First-principles data

Formula & Space group & System & Functional & Remark & Volume per atom [Å³ per atom] & measured \\
\hline
rhombohedral ScInSe$_2$Te & R3m & - & r²SCAN+rVV10 & - & 26.7 & - \\
orthorhombic AuSn$_2$Sb$_2$ & Aea2 & -1% isotropic strain within the (001) plane & r2SCAN & doubtful: it relaxed to a cell whose proportions differ from the given one's by over 8% & 27.4 & - \\
D022 titanium trialuminide & - & - & LDA & - & 15.0 & - \\
orthorhombic SnHg$_2$Zn$_2$S$_5$ & Imm2 & - & PBE & - & 24.9 & - \\
HfZrN2 & P-6m2 & +1.2% uniaxial strain along [0001] & PBE & - & 12.0 & - \\
trigonal TaVN$_2$ & P3m1 & - & vdW-DF-C09 & - & 11.6 & - \\
Zn2SSe & P3m1 & - & PET-OMAD-S (machine-learned potential) & - & 20.8 & - \\
hexagonal aluminum monophosphide & P6$_3$/mmc & - & PBE & - & 19.9 & - \\
GaAlO3 & R-3c & - & r2SCAN & - & 9.2 & - \\
rhombohedral ordered GaTe$_{0.5}$Se$_{0.5}$ & R3m & - & optB88-vdW & - & 29.1 & - \\
Y2Sc3AlN6 & C2/m & - & LDA & - & 11.5 & - \\
NiAs-type PtSn & P6$_3$/mmc & - & PBEsol & - & 20.0 & volume 19.81 Å³/atom (diffraction) \\